Calculated properties

PBEsol predicts that ordered Hf<sub>0.5</sub>Zr<sub>0.5</sub>Pt (#99) has an average volume per atom of 18.5 Å³/atom.

PBEsol gives Sc4Cu4Al4InSn3 (Immm) an average volume per atom of 17.4 Å³/atom.

SCAN+rVV10 predicts that Sc<sub>6</sub>AlGaO (#216) has an average volume per atom of 18.7 Å³/atom.

r2SCAN predicts that Ti<sub>4</sub>RuAlN<sub>2</sub> (#187) has an average volume per atom of 12.6 Å³/atom.

r2SCAN+D3(BJ)-ATM predicts that V<sub>5</sub>S<sub>4</sub> (#87) has an average volume per atom of 13.8 Å³/atom. Experiment gives it a volume of 14.47 Å³/atom (diffraction).

SevenNet-l3i5 (machine-learned potential) predicts that Co4Ni3 (Immm) has an average volume per atom of 10.8 Å³/atom.

PET-OMat-S (machine-learned potential) gives UAg<sub>2</sub>Tl<sub>2</sub>Se<sub>4</sub> (#12) an average volume per atom of 27.1 Å³/atom. In experiments on UAg2Tl2Se4 (C2/m), the volume is 25.67 Å³/atom (100 K, diffraction).

PBEsol gives Y<sub>3</sub>CuZn<sub>2</sub> (#123) an average volume per atom of 21.2 Å³/atom.

HSE06 predicts that NaAu3Co4O8 (Imm2) has an average volume per atom of 10.9 Å³/atom.

MACE-MPA-0 (machine-learned potential) gives niobium trialuminide (NbAl<sub>3</sub>) (#221) an average volume per atom of 15.9 Å³/atom.

PBEsol predicts that Na<sub>2</sub>HOBr (#11) has an average volume per atom of 16.5 Å³/atom.

PBEsol predicts that Nb<sub>2</sub>RhCo<sub>2</sub> (#127) has an average volume per atom of 13.6 Å³/atom.

PET-OMat-S (machine-learned potential) gives Mn<sub>2</sub>FeCo<sub>5</sub>Ni<sub>12</sub> (#6) an average volume per atom of 11.1 Å³/atom.

PET-OMat-S (machine-learned potential) gives Ru<sub>2</sub>NiCu<sub>5</sub> (#156) an average volume per atom of 12.4 Å³/atom.

PET-MAD-S 1.6 (machine-learned potential) gives NiCuSb<sub>2</sub> (#164) an average volume per atom of 18.2 Å³/atom. As measured, it has a volume of 18.26 Å³/atom (diffraction).

HSE06 gives Mg<sub>3</sub>Se<sub>2</sub>Te (#9) an average volume per atom of 28.6 Å³/atom.